We ran DFT (PBE) on NdOCl [Cmme] and found that its largest on-site spin moment is 2.826 μB. When BiMnS3 [C2/m] (+1.5% biaxial strain in the (010) plane) is calculated with rev-vdW-DF2, the largest on-site spin moment is 2.585 μB, the E_strained − E_unstrained is 1.371 meV per atom and the average in-plane stress (tensile positive) is 0.763 GPa. We ran r2SCAN meta-GGA on SbVO3F [P21/c] and found that its largest on-site spin moment is 1.060 μB. We ran PBE+U on potassium nickel chromium fluoride (K2NiCrF7) [Imma] and found that its largest on-site spin moment is 2.930 μB. We ran DFT (PBEsol) on gadolinium boride (GdB6) [Pm-3m] and found that its largest on-site spin moment is 6.611 μB. Experimentally, it has an ordered moment of 6.9 μB (for Gd, neutron diffraction). When lutetium manganese oxide (Lu2Mn2O7) [Fd-3m] is calculated with PBE+U, the largest on-site spin moment is 3.170 μB. We ran PBE+U on SrCa2Co2O6 [I4/mmm] and found that its largest on-site spin moment is 2.830 μB. We ran PBE+U on vanadium iron cadmium oxide (V3Fe8CdO16) [Pmm2] and found that its largest on-site spin moment is 4.300 μB. When AgFeO2 [Cmcm] is calculated with PBE+U, the largest on-site spin moment is 4.237 μB. When Bi2FeAlO6 [R3] (-1.5% uniaxial strain along [0001], other dimensions held) is calculated with DFT (PBE) (remark: not the ground state), the largest on-site spin moment is 4.133 μB. When NiAs-type CrTe is calculated with HSEsol, the largest on-site spin moment is 3.992 μB. In experiments on it, the ordered moment is 2.45 μB (NiAs type, for Cr). When nickel zinc titanium oxide (NiZnTi2O6) [R3] (uniaxial [1-100] strain of -3%) is calculated with DFT (PBEsol), the largest on-site spin moment is 1.488 μB, the E_strained − E_unstrained is 6.766 meV per atom and the σ_uniaxial (tensile > 0) is -6.975 GPa. When La3GdO4Cl4 [Pmm2] is calculated with PBE+U, the largest on-site spin moment is 6.840 μB. We ran optB88-vdW on cubic Co3O4 (at 3 GPa) and found that its largest on-site spin moment is 2.221 μB. As measured, Co3O4 (Fd-3m) has an ordered moment of 3.26 μB (for Co²⁺ on the tetrahedral site, at 4.2 K, by neutron diffraction). When a sheet of CoCl2 is calculated with PBE+U, the largest on-site spin moment is 2.680 μB. When Na2Cr3SbO8 [R-3m] is calculated with PBE+U, the largest on-site spin moment is 2.990 μB.